crystal, space group, case, theory, result, experiment
α-gallia, -, -1.6% equibiaxial strain in (0001), HSE06@PBE, theoretical band-gap energy 4.65 eV, "unstrained Ga2O3 (α, corundum, R-3c): band gap = 5.1 eV"
manganese aluminium boride MAB phase, -, ferromagnetic, GGA-PBE, lattice parameter a 2.893 Å; b 11.07 Å; unit cell dimension c 2.830 Å; mass per unit volume 5.807 g/cm3; mean nearest-neighbour (NN) spacing 2.007 Å, "Mn2AlB2 (orthorhombic Fe2AlB2-type MAB phase, Cmmm): a = 2.919, b = 11.06, c = 2.901 Å (ceramic, XRD Rietveld refinement, on the paper's own axes)"
wurtzite aluminium nitride, "P63mc, hexagonal", -0.75% equibiaxial strain in (0001), revPBE+D3(BJ), volume 10.2 A^3/atom, unstrained AlN (P63mc): volume = 10.43 Å³/atom (diffraction)
hexagonal MnNiGe, "P63/mmc, hexagonal", -1% equibiaxial strain in (0001), GGA-PBE, electronic DOS in a window of about ±0.2 eV centered on the Fermi energy 0.689 states/eV per atom; spin polarization P close to the Fermi level -14.49 %; maximum local spin moment 2.806 Bohr magnetons; strain energy 2.706 meV/atom; ⟨σ_∥⟩ (tension positive) -3.291 GPa, -
cubic antiperovskite lithium oxide chloride, -, "+2.25% equibiaxial strain in (111), other strain components zero", HSE, theoretical band-gap energy 6.33 eV, -
tetragonal KLaHf2O6, "P4/mmm, tetragonal", -, r2SCAN+rVV10, theoretical band-gap energy 4.01 eV, -
orthorhombic GeSi2, "Imm2, orthorhombic", at p = 2 GPa, LDA, lowest zone-center optical phonon frequency (negative if imaginary) 101.7 cm⁻¹, -
hexagonal TiSiC2, "P63mc, hexagonal", at p = 5 GPa, r²SCAN, theoretical band-gap energy 1.17 eV, -
wurtzite cadmium(II) telluride, -, +3% equibiaxial strain in (0001), GGA-PBE, lattice parameter a 4.816 Å; unit cell dimension c 7.505 Å; mass per unit volume 5.288 g/cm3; mean nearest-neighbour (NN) spacing 2.879 Å; shortest Cd nearest-neighbour distance 2.879 Å; maximum first-shell Cd–neighbour separation r_max 2.914 Å, "unstrained CdTe (wurtzite, P63mc): a = 4.57, c = 7.47 Å (298 K), density = 5.9 g/cm³ (300 K)"
monoclinic CuInW2O8, "C2/c, monoclinic", shear strain of +4.5% between the [001] and [010] directions, GGA-PBEsol, mean nearest-neighbour (NN) spacing 1.898 Å; shortest O nearest-neighbour distance 1.814 Å; maximum first-shell O–neighbour separation r_max 2.270 Å, -
Na6MnCl8, Fm-3m, +1.5% uniaxial strain along [110], MACE-MPA-0 (machine-learned potential), volume 24.6 A^3/atom, unstrained Na6MnCl8 (Fm-3m): volume = 23.59 Å³/atom (diffraction)
trigonal HgZn3S2Te2, "P3m1, trigonal", -1% equibiaxial strain in (0001), GGA-PBEsol, strain energy 1.848 meV/atom; ⟨σ_∥⟩ (tension positive) -1.083 GPa, -
orthorhombic Zr3Nb2WN6, "Cmmm, orthorhombic", cell parameters taken from Ti3Nb2WN6, GGA-PBEsol, mean nearest-neighbour (NN) spacing 2.138 Å; average Zr-site bond length (6 nearest neighbors) 2.143 Å, -
orthorhombic Al7PAs6, "Imm2, orthorhombic", -0.5% equibiaxial strain in (001), GGA-PBE, maximum first-shell As–neighbour separation r_max 2.482 Å; ε_⊥ (normal to the (001) plane) 0.473 %, -
orthorhombic WReO6, "Cmmm, orthorhombic", -, r²SCAN, mass per unit volume 6.514 g/cm3; mean nearest-neighbour (NN) spacing 1.887 Å; lattice parameter a 7.367 Å; b 12.77 Å; unit cell dimension c 7.578 Å; average Re-site bond length (6 nearest neighbors) 1.885 Å, -
hexagonal La2ZrN2S2, "P-6m2, hexagonal", -, HSE, theoretical band-gap energy 1.14 eV, -
cubic CsGeBr3, Pm-3m, -, rev-vdW-DF2, lowest zone-center optical phonon frequency (negative if imaginary) -70.54 cm⁻¹, -
trigonal SnSi5C6, "P3m1, trigonal", at p = 3 GPa, GFN1-xTB (tight binding), m_e* 0.74 m_e, -
tetragonal NiFe, "P4/nmm, tetragonal", -2% equibiaxial strain in (110), GGA-PBEsol, net magnetization 1.55 μB/atom, "unstrained Fe0.5Ni0.5 (alloy, Fm-3m): saturation moment per atom = 1.56 μB (single crystal, 300 K, disordered, volume magnetization)"
NbWMo2S8, P3m1, "+1.5% uniaxial strain along [1-100], other dimensions held", GFN1-xTB (tight binding), electronic DOS in a window of about ±0.4 eV centered on the Fermi energy 0.238 states/eV per atom; strain energy 1.884 meV/atom; axial stress under uniaxial loading (tensile positive) 2.222 GPa, -
hexagonal ZrTaN2, "P-6m2, hexagonal", -, SCAN, electronic DOS in a window of about ±0.2 eV centered on the Fermi energy 0.348 states/eV per atom; average electron speed at the Fermi level 4.669 10⁵ m/s, -
hexagonal Li2NF, "P-6m2, hexagonal", at p = 5 GPa, GGA-PBEsol, lattice parameter a 2.951 Å; unit cell dimension c 8.701 Å; mass per unit volume 2.373 g/cm3; mean nearest-neighbour (NN) spacing 1.824 Å; shortest F nearest-neighbour distance 2.028 Å; maximum first-shell F–neighbour separation r_max 2.098 Å, -
tetragonal NiAg2Cu4, "I4mm, tetragonal", -1.5% equibiaxial strain in (001), optB88-vdW, electronic DOS in a window of about ±0.2 eV centered on the Fermi energy 0.357 states/eV per atom, -
orthorhombic Ta2MoO8, "Cmmm, orthorhombic", -, GGA-PBE, E_form -2.50 eV atom⁻¹, -